DFT results

[LDA] GaAlSe5 (space group I-4), at 2 GPa: calculated smallest direct gap = 1.702 eV
[HSE06] ordered Hf0.75Zr0.25O2 (space group P2/m): calculated smallest direct gap = 5.467 eV
[HSE06] Be2KBO3F2 (space group R32): calculated smallest direct gap = 8.141 eV; vs expt.: optical gap 8.45 eV (UV absorption edge)
[PBEsol] CdCaSe2 (space group R-3m): calculated smallest direct gap = 1.677 eV
[DD-r2SCANH] ordered Ga0.8Al0.2N (space group R3m): calculated smallest direct gap = 3.909 eV; vs expt.: Ga0.8Al0.2N (alloy, P63mc): band gap 3.81 eV (film, photoluminescence peak)
[PBEsol] ordered chalcopyrite zinc tin phosphide, +2% biaxial strain in the (001) plane, other dimensions held: calculated smallest direct gap = 0.569 eV; vs expt.: ZnSnP2 (chalcopyrite, I-42d): band gap 1.45 eV (300 K, direct, undoped)
[DD-r2SCANH] RbAu (space group P-6m2), on the lattice of CsAu: calculated smallest direct gap = 3.835 eV
[PBEsol] GaZn2CuTe4 (space group I-42m), +0.8% biaxial strain in the (100) plane: calculated smallest direct gap = 0.648 eV
[HSE06] InHg2CuSe4 (space group I-42m): calculated smallest direct gap = 0.306 eV, hole mass (harmonic mean over directions) = 0.087 m_e
[r2SCAN] hexagonal diamond silicon, +1.5% shear strain between [1-100] and [0001]: calculated smallest direct gap = 1.348 eV; vs expt.: unstrained Si (phase not stated): smallest direct gap 3.4 eV (4.2 K, at Γ point)
[HISS+SOC] Cs2Cu2SSe (space group Amm2): calculated smallest direct gap = 3.012 eV
[QSGW] ordered CaAs0.25P2.75 (space group P1): calculated smallest direct gap = 2.247 eV
[HSE06] M'-yttrium tantalate (space group P2/c), +2% biaxial strain in the (100) plane: calculated smallest direct gap = 6.043 eV; vs expt.: unstrained YTaO4 (C2/c): band gap 5.0 eV (transmittance)
[r2SCAN+SOC] lithium thioantimonate (space group P-43m): calculated smallest direct gap = 1.723 eV
[HSE06] Sc4Ca3O9 (space group R3): calculated smallest direct gap = 5.786 eV
[HSE06] ordered Hg0.4Zn0.6S0.4Te0.6 (space group Imm2), -1% uniaxial strain along [100]: calculated smallest direct gap = 0.643 eV, energy relative to the unstrained cell = 0.525 meV/atom, uniaxial stress, positive in tension = -0.616 GPa
[HSE06] β-CuCNS (space group P63mc), -1% biaxial strain in the (10-10) plane: calculated smallest direct gap = 3.601 eV; vs expt.: CuCNS (rhombohedral beta-CuCNS, R3m): smallest direct gap 3.84 eV (film, UV-vis absorption)
[HISS+SOC] Hg3NBr3 (space group Pm): calculated smallest direct gap = 1.839 eV, hole mass (harmonic mean over directions) = 0.844 m_e
[PBE0] AcCsSe2 (space group P63/mmc), +0.8% biaxial strain in the (11-20) plane: calculated smallest direct gap = 4.163 eV
[HSE06] MgZrO3 (space group R3c): calculated smallest direct gap = 6.473 eV
[HISS+SOC] β-gold monoselenide, +1% uniaxial strain along [001] (remark: doubtful): calculated smallest direct gap = 1.821 eV
[HSEsol] Ga3Al2N2P3 (space group I-4m2): calculated smallest direct gap = 0.722 eV
[HSE06] ordered PtI0.5Br1.5 (space group P1), -2% biaxial strain in the (001) plane: calculated smallest direct gap = 2.501 eV
[AM05] Ba6S5Te (space group C2/m): calculated smallest direct gap = 2.048 eV